First-principles data

titanium tin platinum selenide TiSn2PtSe8 (space group No. 10) by PET-OMat-S+D3(BJ) (machine-learned potential) (remark: doubtful: it relaxed to a cell whose proportions differ from the given one's by over 8%) => Hill-averaged shear modulus G_H 20.08 GPa, modulus of elasticity (Hill average) 52.09 GPa, Poisson's ratio from the Hill-averaged bulk and shear moduli 0.297
B2Nb4PtSe (space group No. 187) by DFT-PBEsol => volume per atom 14.6 A^3/atom
hafnium iron oxide HfFe2O (space group No. 65), spins 120° spiral by AM05 => net spin moment 0.00 μB/atom
Hf3PtS6Se2 (space group P3m1) by r2SCAN+rVV10 => electron band mass 0.56 mₑ
intermetallic ZrPt6Ag (space group No. 123) by DFT-PBEsol => min. optical phonon freq. at Γ (imag. as negative) 85.08 cm-1
Al2AsSb (space group No. 187) by DFT-r2SCAN => ΔH_f -0.11 eV/atom
intermetallic Al5PtNi2 (space group No. 139) by HISS => average DOS within approximately ±0.2 eV of the Fermi level 0.158 states/eV per atom, Hill-averaged shear modulus G_H 65.32 GPa, modulus of elasticity (Hill average) 172.9 GPa, elastic constant C11 252.7 GPa, elastic constant C12 93.75 GPa, elastic constant C13 147.0 GPa
potassium thallium mercury antimonide KTlHg2Sb2 (space group No. 164) by MACE-MPA-0+D3(BJ) (machine-learned potential) => ΔH_f -0.15 eV/atom
Be3Hg2Se3Te2 (space group No. 8), +2% uniaxial strain along [010] by TASK => calculated E_g^dir 1.519 eV
intermetallic Ba4Pd (space group No. 221) by r2SCAN+rVV10 => average DOS within approximately ±0.2 eV of the Fermi level 0.800 states/eV per atom
sodium silver thallium fluoride Na2AgTlF6 (space group No. 146), at 7.5 GPa by DFT-PBEsol => electron band mass 0.56 mₑ
intermetallic Fe2Co3Sn (space group No. 164) by MACE-MPA-0 (machine-learned potential) => elastic constant C44 70.86 GPa, Poisson's ratio from the Hill-averaged bulk and shear moduli 0.319, polycrystalline longitudinal sound velocity 5.792 km s⁻¹, transverse acoustic velocity v_T in polycrystalline form 2.986 km s⁻¹, Debye temperature Θ_D from the average sound velocity 426.2 K
corundum-type indium(III) sulfide, -0.5% uniaxial strain along [11-20] by DFT-HSE06 => volume per atom 22.1 A^3/atom; vs experiment: unstrained In2S3 (R-3c): volume 21.83 Å³/atom (diffraction)
Pb5SSe4 (space group No. 87) by DFT-HSE06 (remark: doubtful: it includes the strain energy of another functional's geometry) => ΔH_f -0.59 eV/atom
intermetallic BaCoBi2 (space group No. 63), spins ferromagnetic by DFT-r2SCAN => ΔH_f -0.39 eV/atom
intermetallic HfZr4Zn5 (space group No. 123) by DFT-HSE06 => average DOS within approximately ±0.2 eV of the Fermi level 0.196 states/eV per atom, Hill-averaged shear modulus G_H 56.61 GPa, modulus of elasticity (Hill average) 145.4 GPa, elastic constant C11 153.9 GPa, elastic constant C12 90.22 GPa, elastic constant C13 92.63 GPa
indium tin selenide In2SnSe3 (space group No. 11) by r2SCAN+rVV10 => calculated band gap 0.00 eV
vanadium molybdenum sulfide V2MoS8 (space group No. 35), at 1.5 GPa by HSE06+D3(BJ) => calculated band gap 0.00 eV
zirconium chromium aluminum carbide Zr2Cr2AlC3 (space group No. 194) by MACE-MPA-0 (machine-learned potential) => volume per atom 12.2 A^3/atom
intermetallic Co2Pt2Cu (space group No. 44) by PET-OMat-S (machine-learned potential) => volume per atom 13.2 A^3/atom
Al2As3In2N (space group No. 25), +2% uniaxial strain along [001], other dimensions held by MACE-MPA-0 (machine-learned potential) => strain energy E_s 2.496 meV atom⁻¹, longitudinal stress in uniaxial tension (+) or compression (−) 1.762 GPa
tungsten tin sulfide W2SnS6 (space group No. 156), -3% biaxial strain in the (0001) plane, other dimensions held by HSE06+D3(BJ) => calculated band gap 0.43 eV
intermetallic Ba3Sr5Mg (space group No. 44), -0.75% biaxial strain in the (010) plane by MS1 => average DOS within approximately ±0.2 eV of the Fermi level 1.051 states/eV per atom
Br2Pb2S (space group No. 166) by DFT-HSE06 => calculated band gap 2.10 eV